{"compound": "Li₈VO₆", "space_group": "R3̄", "method": "DFT-PBE", "cell volume per atom [Å³/atom]": 8.3}
{"compound": "Ti₂SiGe", "space_group": "Pmmm", "method": "DFT (LDA)", "remark": "without LO-TO splitting", "highest optical phonon frequency at Γ [cm⁻¹]": 376}
{"compound": "Ti₂CoCu", "space_group": "Pm", "system": "lattice fixed to that of Zr₂CoCu", "method": "DFT-PBEsol", "calculated bandgap energy [eV]": 0.00}
{"compound": "TiNb₅W₂C₄", "space_group": "Pm", "system": "under uniaxial strain of +1.6% in the [001] direction, other dimensions fixed", "method": "DFT-PBE", "D(E) averaged from about 0.4 eV below to about 0.4 eV above E_F [states/eV per atom]": 0.435}
{"compound": "MgSnGe₂N₄", "space_group": "Cm", "method": "DFT-r2SCAN", "lattice constant a [angstrom]": 8.961, "unit-cell parameter b [angstrom]": 5.598, "c lattice constant [angstrom]": 5.119, "density [g/cc]": 5.318, "mean nearest-neighbor separation [angstrom]": 1.909, "lattice parameter β (conventional cell) [°]": 123.2}
{"compound": "InAlS₃", "space_group": "P6₃/mmc", "method": "DFT-PBEsol", "electron band mass [mₑ]": 0.15}
{"compound": "InGa₅N₆", "space_group": "Cm", "system": "uniaxial strain ∥ [100]: +1%", "method": "PBE+D3(BJ)", "calculated minimum direct band gap [eV]": 1.305}
{"compound": "AgNiAl2", "space_group": "P-6m2", "method": "DFT-PBEsol", "remark": "doubtful", "D(E) averaged from about 0.2 eV below to about 0.2 eV above E_F [states/eV per atom]": 0.353}
{"compound": "NiAg", "space_group": "R3̄m", "system": "lattice fixed to that of NiCu", "method": "vdW-DF2", "average band velocity magnitude at E_F [10⁵ m/s]": 3.728, "largest local magnetic moment (spin contribution) [μB]": 0.157}
{"compound": "ScAl₃N₄", "space_group": "Cm", "method": "PET-OMat-S+D3(BJ) (machine-learned potential)", "cell volume per atom [Å³/atom]": 11.3}
{"compound": "AuPd₂Sn", "space_group": "Ama2", "method": "SevenNet-l3i5 (machine-learned potential)", "remark": "without LO-TO splitting", "highest optical phonon frequency at Γ [cm⁻¹]": 157}
{"compound": "Heusler AuCuZn₂", "space_group": "Fm3̄m", "system": "uniaxial strain ∥ [111]: +2%", "method": "DFT (LDA)", "calculated bandgap energy [eV]": 0.00}
{"compound": "Ge7S3Se4", "space_group": "R3m", "system": "R3m order with 29% unlike pairs", "method": "MACE-MPA-0 (machine-learned potential)", "C44 [GPa]": 21.80, "isotropic Poisson ratio (VRH)": 0.303, "longitudinal sound velocity v_l (polycrystalline) [km/s]": 3.528, "polycrystalline shear wave velocity [km/s]": 1.875, "elastic-constant Debye temperature T_D [K]": 221.1}
{"compound": "K₂Cd₃Ga₃", "space_group": "R3m", "method": "DFT-PBEsol", "remark": "doubtful", "mean nearest-neighbor separation [angstrom]": 3.069, "c lattice constant [angstrom]": 25.03}
{"compound": "zircon-type ScPO₄", "system": "-1% biaxial strain parallel to (001)", "method": "DFT-PBEsol", "remark": "without LO-TO splitting", "highest optical phonon frequency at Γ [cm⁻¹]": 1063}
{"compound": "InGaAsSb", "space_group": "Pmm2", "system": "+1.2% biaxial strain parallel to (001)", "method": "PET-MAD-S 1.6 (machine-learned potential)", "lowest zone-centre optic mode frequency (negative when imaginary) [cm⁻¹]": 58.66}
{"compound": "Zn3CTe", "space_group": "Pmmm", "system": "at 4 GPa", "method": "PW91", "D(E) averaged from about 0.2 eV below to about 0.2 eV above E_F [states/eV per atom]": 0.202}
{"compound": "NaAgCl₂", "space_group": "P3m1", "method": "PBEsol0", "calculated minimum direct band gap [eV]": 4.220}
{"compound": "CsCl-type SiRu", "space_group": "Pm-3m", "method": "MACE-MPA-0 (machine-learned potential)", "G_VRH [GPa]": 119.2, "E_Hill [GPa]": 316.7, "C11 [GPa]": 548.8, "C12 [GPa]": 188.2, "C44 [GPa]": 89.78, "isotropic Poisson ratio (VRH)": 0.329}
{"compound": "CuInSe2", "space_group": "Amm2", "method": "LAK", "remark": "doubtful: it includes the strain energy of another functional's geometry", "energy per atom referenced to the I4̄2d atomic arrangement [meV atom⁻¹]": 70.15}
{"compound": "WMoS₂Te₂", "space_group": "P6̄m2", "method": "r2SCAN+rVV10", "cell volume per atom [Å³/atom]": 21.5}
{"compound": "ZnSiN₂", "space_group": "R3m", "method": "GW (G₀W₀@PBE)", "calculated bandgap energy [eV]": 1.97}
{"compound": "HfSiN₂", "space_group": "P4/mmm", "method": "DFT-PBE", "density [g/cc]": 8.690, "mean nearest-neighbor separation [angstrom]": 2.230, "lattice constant a [angstrom]": 3.153, "c lattice constant [angstrom]": 4.509, "average distance from the Si site to its 6 nearest neighbors [angstrom]": 2.238}
{"compound": "Sc₃AlN₄", "space_group": "C2/m", "system": "+4.5% shear, axes [100] and [010]", "method": "DFT (LDA)", "calculated minimum direct band gap [eV]": 1.259}
{"compound": "Na₂MnO₃", "space_group": "C2/m", "method": "DFT-r2SCAN", "remark": "not the ground state", "largest local magnetic moment (spin contribution) [μB]": 2.890}
{"compound": "Na₂O", "space_group": "Pn3̄m", "system": "external pressure of 2 GPa", "method": "DFT-r2SCAN", "cell volume per atom [Å³/atom]": 19.6, "experiment": "Na2O (Fm-3m) at ambient pressure: volume 14.25 Å³/atom (diffraction)"}
{"compound": "rutile VO₂", "space_group": "P4₂/mnm", "system": "collinear AFM, moments changing sign from one (101) plane to the next", "method": "DFT (LDA)", "D(E) averaged from about 0.4 eV below to about 0.4 eV above E_F [states/eV per atom]": 0.782, "largest local magnetic moment (spin contribution) [μB]": 0.000}
{"compound": "Pb₂RuZrO₆", "space_group": "I4/m", "method": "RPBE", "net magnetic moment μ [μB per atom]": 0.20}
{"compound": "SnZr2N4", "space_group": "Imma", "method": "DFT-PBE", "calculated minimum direct band gap [eV]": 1.448}
{"compound": "CoAl", "space_group": "Pmm2", "system": "input geometry: Pmm2, No. 25", "method": "DFT-PBE", "cell volume per atom [Å³/atom]": 12.2}
{"compound": "BaCaSn2O6", "space_group": "P4/mmm", "method": "LAK", "electron band mass [mₑ]": 0.24}
{"compound": "Na6S5O", "space_group": "P31m", "system": "+3.6% biaxial strain in the (0001) plane, other dimensions held", "method": "DFT-PBEsol", "total energy per atom referenced to zero strain [meV atom⁻¹]": 9.920, "average of the two in-plane principal stresses (tension taken as positive) [GPa]": 1.906}